AgOF in C2/m / DFT-LDA (remark: doubtful: it includes the strain energy of another functional's geometry) / E_form: -0.64 eV per atom
Ta5Ru6Ni in Immm, (001) surface plane, 6.4 Å slab / HSE06 hybrid DFT (remark: doubtful) / DOS within ~0.2 eV of EF: 0.587 states/eV per atom
K2AuI5 in C2/m / mBEEF (remark: doubtful: it includes the strain energy of another functional's geometry) / E_form: -1.02 eV per atom
Mn2SCl2 in C2/m, neutral manganese monovacancy (V_Mn), 30-atom supercell / r²SCAN+rVV10 / total magnetization of the cell: 3 Bohr magnetons / largest on-site spin moment: 4.466 Bohr magnetons
In2Al2NP3 in P3m1, (11-20) surface plane, 7.7 Å slab / DFT (PBEsol) / electron affinity: 4.28 eV
Mg2Cd4S4TeSe in Cm / r2SCAN meta-GGA / S-wave velocity of the polycrystalline material: 1.982 km s⁻¹ / θD from the mean sound velocity: 222.7 K
Sc2FeIn in P4/mmm, (110) surface plane, 9.0 Å slab / r2SCAN meta-GGA (remark: doubtful) / DOS within ~0.2 eV of EF: 0.865 states/eV per atom
KBiSe2 in R3m / r2SCAN meta-GGA / volume: 30.8 Å^3/atom; vs expt.: KBiSe2 (R-3m): volume = 30.22 Å³/atom (298 K, diffraction)
Hf4VC5 in R-3m, neutral carbon monovacancy (v_C) (site 2 of 3), 30 atoms per supercell, pure elements as reference / r²SCAN+SOC (remark: doubtful: it includes the strain energy of another functional's geometry) / defect formation enthalpy ΔHf: -0.13 eV
ZrTeSe4 in C2/m / MACE-MPA-0+D3(BJ) (machine-learned potential) / K0: 28 GPa
Sc3GeS2 in Immm, (001) surface, 5.6 Å film / r2SCAN meta-GGA / DOS within ~0.2 eV of EF: 0.540 states/eV per atom
Cd5ZnS4TeSe in Pm / B1WC (remark: doubtful: it includes the strain energy of another functional's geometry) / formation energy referenced to the Pmm2 phases of Cd5ZnS4Se2 and Cd5ZnS4Te2: 0.664 meV atom⁻¹
VPtGa in I4mm, (110) surface plane, 7.8 Å slab / r2SCAN meta-GGA / surface energy per unit area: 1.86 J/m²
rubidium niobate (RbNbO3) in R3m / r2SCAN meta-GGA / electron effective mass m*: 1.21 m_e
K2MgH4 in I4/mmm, (001) surface plane, 6.7 Å slab / HSE06 hybrid DFT / electron affinity: 0.60 eV
NiAs-type BaO in P63/mmc, (11-20) surface, 3.7 Å film / SCAN+rVV10 / ionization energy: 2.13 eV; vs expt.: BaO (Fm-3m): ionisation energy = 5 eV (photoemission threshold)
ordered Mg0.5Cd0.5S in P-4m2 / TM / formation energy referenced to the F-43m phases of CdS and MgS: -1.971 meV atom⁻¹
Ti2Si in P63/mmc, (10-10) surface plane, 7.6 Å slab / DFT (PBEsol) / surface energy per unit area: 2.56 J/m²
TaCo3 in I4/mmm / r2SCAN meta-GGA / DOS within ~0.4 eV of EF: 0.860 states/eV per atom / degree of spin polarisation around EF: -65.04 % / largest on-site spin moment: 1.261 Bohr magnetons
YTa2Ge2 in I4/mmm / SOGGA / DOS within ~0.4 eV of EF: 0.326 states/eV per atom
barium cobaltite (BaCoO3) in Cmcm, (100) surface plane, 5.7 Å slab / HSE06 hybrid DFT / calculated band-gap energy: 2.36 eV
CoGa5 in I4/mcm, cadmium dopant on a gallium site (Cd_Ga) (2-fold site), 1 in every 20 substituted / PET-MAD-S 1.6 (machine-learned potential) / substitutional energy: 0.97 eV
In6Ga6PN9As2 in P3m1, mid pair / HSE06 hybrid DFT (remark: doubtful: it includes the strain energy of another functional's geometry) / pair association energy (negative favors association): -0.387 eV
La5Pt2 in C2/c, (001) surface, 7.2 Å film / r2SCAN meta-GGA / mean nearest-neighbour distance: 2.885 angstrom / height difference between the highest and lowest nuclei in the film: 5.879 angstrom / smallest interatomic separation: 2.846 angstrom
CaRhN in P42/mmc, manganese dopant on a rhodium site (Mn_Rh), 1 in every 8 substituted / r2SCAN meta-GGA / DOS within ~0.4 eV of EF: 0.350 states/eV per atom / degree of spin polarisation around EF: 1.17 % / total magnetization of the cell: 2.762 Bohr magnetons / largest on-site spin moment: 3.206 Bohr magnetons
ordered Mg0.25Hg0.25Zn0.5Se in I-42m, copper dopant on a zinc site (Cu_Zn), 1 in every 8 substituted / r2SCAN meta-GGA / lattice constant a: 5.782 angstrom / c: 11.96 angstrom / mean distance between the dopant and its 4 nearest neighbours: 2.419 angstrom / lattice volume change on a per-atom basis: -0.657 %
YSc4Pd5 in P4/mmm, (110) surface plane, 9.4 Å slab / HISS (remark: doubtful: it includes the strain energy of another functional's geometry) / surface energy per unit area: 1.19 J/m²
LiSnS2 in R-3m, (10-10) surface plane, 6.5 Å slab / HSE06 hybrid DFT / DOS within ~0.2 eV of EF: 0.147 states/eV per atom
La3Rh4Ga2 in C2/m, (010) surface, 6.3 Å film / r2SCAN meta-GGA / DOS within ~0.2 eV of EF: 0.508 states/eV per atom
Ba3Ga4Si2 in C2/m, neutral gallium monovacancy (V_Ga) (next to 1 Ga and 2 Si), 27-atom supercell / r²SCAN+SOC / DOS within ~0.4 eV of EF: 0.468 states/eV per atom
Fe6Co in R-3m, (0001) surface plane, 17.0 Å slab / PET-OMat-S (machine-learned potential) / surface energy per unit area: 2.74 J/m²
Ga6Al4As5P3Sb2 in C2 / r2SCAN meta-GGA / volume: 23.2 Å^3/atom